{"formula": "KLiBe2P2", "sg": "P-3m1", "xc": "PBEsol+SOC", "calculated minimum direct band gap [eV]": 1.640}
{"formula": "GaAlB₂Sb₄", "sg": "Amm2, no. 38", "xc": "PBEsol", "E_f [eV/atom]": 0.29}
{"formula": "LiTiPdAl", "sg": "F4̄3m, no. 216", "xc": "mTASK", "m_h* (harmonic average over directions) [mₑ]": 0.946}
{"formula": "CaBiSbTiO₆", "sg": "R3, no. 146", "xc": "r²SCAN", "remark": "doubtful: two programs disagree under PBEsol", "ε(0)": 20.7}
{"formula": "Au2C", "sg": "P63/mmc", "xc": "HSE06", "atomic volume [Å3/atom]": 14.4}
{"formula": "Ti4NiGaC2", "sg": "P-6m2", "xc": "LDA", "calculated energy gap [eV]": 0.00}
{"formula": "TeO2", "sg": "C2/c", "xc": "PET-OMat-S+D3(BJ) (machine-learned potential)", "atomic volume [Å3/atom]": 15.7, "expt.": "TeO2 (P41212): volume = 14.66 Å³/atom (diffraction)"}
{"formula": "RuPtGaAl", "sg": "F4̄3m, no. 216", "xc": "PBEsol", "E_f [eV/atom]": -0.67}
{"formula": "TlMgInCl₆", "sg": "P312, no. 149", "xc": "r2SCAN+SOC", "calculated minimum direct band gap [eV]": 3.751}
{"formula": "Gd₂Ni₂GeSi", "sg": "P6̄m2, no. 187", "xc": "r²SCAN", "remark": "without LO-TO splitting", "highest phonon wavenumber at q = 0 (without LO–TO splitting) [cm⁻¹]": 332}
{"formula": "Y₂Pt₂Zn", "sg": "Immm, no. 71", "xc": "PET-MAD-S 1.6 (machine-learned potential)", "incompressibility [GPa]": 105}
{"formula": "calcium zirconate", "sg": "R3c, no. 161", "xc": "LDA", "remark": "without LO-TO splitting", "highest phonon wavenumber at q = 0 (without LO–TO splitting) [cm⁻¹]": 775}
{"formula": "zinc molybdate", "sg": "P2/c, no. 13", "xc": "HSE06", "calculated energy gap [eV]": 3.53, "expt.": "band gap = 3.17 eV (powder, diffuse reflectance)"}
{"formula": "Al₃Ga₂As₅", "sg": "R3m, no. 160", "xc": "MACE-MPA-0 (machine-learned potential)", "atomic volume [Å3/atom]": 23.5}
{"formula": "Cu2SiO3", "sg": "Imm2", "xc": "MS2", "calculated energy gap [eV]": 0.00}
{"formula": "TiPdGe", "sg": "P-62m", "case": "-0.5% uniaxial strain along [11-20]", "xc": "PET-OMat-S (machine-learned potential)", "energy difference ΔE with respect to the unstrained lattice [meV/atom]": 0.174, "longitudinal stress in uniaxial tension (+) or compression (−) [GPa]": -0.669}